DFT results

According to rev-vdW-DF2, C1 Pb1 Pt1 Sn1 (#156) (at the lattice parameters of GePbCSn) has an average nearest-neighbor distance of 2.398 angstrom and an average Pt-site bond length (first coordination sphere) of 2.683 angstrom.

According to DFT-PBEsol, Ga2 In1 P2 Sb1 (#44) (remark: doubtful) has a density of states N(E) averaged over approximately EF ± 0.2 eV of 0.017 states/eV per atom.

According to GW (G0W0@PBEsol), cubic BaTiO3 (Pm-3m) has a computed energy band gap of 3.21 eV. As measured, it has a band gap of 3.41 eV (thermal gap from high-temperature equilibrium conductivity (above 600 C), conductivity minimum vs PO2).

According to DFT-PBEsol, Cd1 Mg1 O8 S2 (#38) (remark: doubtful) has a direction-averaged hole mass mh (harmonic mean) of 2.916 mₑ.

At the DFT-PBEsol level, Au1 Bi1 Se1 Te1 (#160) shows a crystallographic density Dx of 10.00 g/cm^3, an average nearest-neighbor distance of 2.871 angstrom, a length of lattice vector a of 4.224 angstrom, a c lattice constant of 19.74 angstrom and a Te-site bond length averaged over the 6 nearest neighbours of 2.996 angstrom.

According to SevenNet-0 (machine-learned potential), Hf1 O8 Sn2 Zr1 (#82) (remark: without LO-TO splitting) has a top zone-centre optical mode of 690 cm^-1.

At the PET-OMat-S (machine-learned potential) level, Co2 Ta1 (#227) shows a V/N of 12.6 A^3/atom. Experiment gives it a volume of 12.59 Å³/atom (diffraction).

At the DFT-PBEsol level, Ni5 Pt1 Si3 (#38) (+2.4% biaxial strain parallel to (001)) shows a V/N of 11.8 A^3/atom.

According to Stillinger-Weber (force field), Cd4 S2 Se1 Te1 (#156) (ordered P3m1 structure with 40% unlike-atom pairs) has a V/N of 27.6 A^3/atom.

According to DFT (LDA), Ni4In7Sb (R3m) has a computed energy band gap of 0.00 eV.

According to PET-OMAD-S (machine-learned potential), In1 Sr2 Tl1 Zn4 (#166) has a V/N of 22.1 A^3/atom.

According to MACE-MPA-0 (machine-learned potential), Co1 Cu2 Ti1 (#99) has an E_f of -0.13 eV per atom.

At the DFT-PBEsol level, RuCo3Si8 (R-3m) (at 2 GPa) shows a V/N of 12.9 A^3/atom.

According to DFT-PBE, bct tin (#139) has a K0 of 47 GPa. In experiments on it, the bulk modulus is 56.65 GPa (body-centered tetragonal, high-pressure phase, extrapolated to zero pressure, diamond anvil XRD).

At the DFT-HSE06 level, N4 Nb3 Ta1 (#5) (applied [100]–[001] shear of +2.25%) shows a computed energy band gap of 0.89 eV.

At the DFT (LDA) level, Mo1 Se3 Te1 W1 (#156) (-2.25% [11-20] uniaxial strain) shows a computed energy band gap of 0.70 eV.